{"compound": "PdPtGeSi", "space_group": "Pm, No. 6", "method": "PET-OMAD-S (machine-learned potential)", "volume [Å³/atom]": 15.4}
{"compound": "willemite-II trisilicon tetranitride", "method": "MACE-MPA-0 (machine-learned potential)", "volume [Å³/atom]": 9.8, "measured": "Si3N4 (P63/m): volume 10.40 Å³/atom (295 K, diffraction)"}
{"compound": "SnGeSiN₄", "space_group": "Cm, No. 8", "system": "+0.5% biaxial strain in the (001) plane", "method": "DFT (PBEsol)", "volume [Å³/atom]": 10.5}
{"compound": "AuScTe₂", "space_group": "R3m, No. 160", "method": "DFT (PBE)", "volume [Å³/atom]": 34.3}
{"compound": "Pb₂SSe", "space_group": "P4/nmm, No. 129", "system": "-1.6% uniaxial strain along [001]", "method": "CHGNet 0.3.0 (machine-learned potential)", "volume [Å³/atom]": 28.8}
{"compound": "baddeleyite-type titanium(IV) oxide", "method": "PET-OMat-S (machine-learned potential)", "volume [Å³/atom]": 10.0, "measured": "volume 8.68 Å³/atom (diffraction)"}
{"compound": "SnGeO₄", "space_group": "Cmmm, No. 65", "method": "MACE-MPA-0 (machine-learned potential)", "volume [Å³/atom]": 11.1}
{"compound": "TiNbAl4", "space_group": "F222", "method": "DFT (PBE)", "volume [Å³/atom]": 16.8}
{"compound": "Hf₃Si₃P₈", "space_group": "Imm2, No. 44", "method": "r2SCAN meta-GGA", "volume [Å³/atom]": 19.9}
{"compound": "Si₃P₄", "space_group": "P6₃/m, No. 176", "system": "at 4 GPa", "method": "PET-OMat-S (machine-learned potential)", "volume [Å³/atom]": 20.8}
{"compound": "Ag2CuAl", "space_group": "Pmm2", "method": "r2SCAN meta-GGA", "volume [Å³/atom]": 15.2}
{"compound": "Pb2HfNbO6", "space_group": "P4/mmm", "method": "MACE-MPA-0 (machine-learned potential)", "volume [Å³/atom]": 14.1}
{"compound": "barium manganese tetrafluoride (BaMnF₄)", "space_group": "Cmc2₁, No. 36", "method": "DFT (PBE)", "volume [Å³/atom]": 16.5, "measured": "volume 15.93 Å³/atom (245 K, diffraction)"}
{"compound": "InPS₄", "space_group": "I4̄, No. 82", "system": "+3% uniaxial strain along [001]", "method": "PET-OMAD-S (machine-learned potential)", "volume [Å³/atom]": 24.0, "measured": "unstrained InPS4 (I-4): volume 23.87 Å³/atom (diffraction)"}
{"compound": "HgB₂TiO₆", "space_group": "R3̄, No. 148", "system": "+0.75% biaxial strain in the (0001) plane", "method": "MACE-MPA-0 (machine-learned potential)", "volume [Å³/atom]": 11.0}
{"compound": "Ge₂SSe", "space_group": "Pmn2₁, No. 31", "method": "rev-vdW-DF2", "volume [Å³/atom]": 22.3}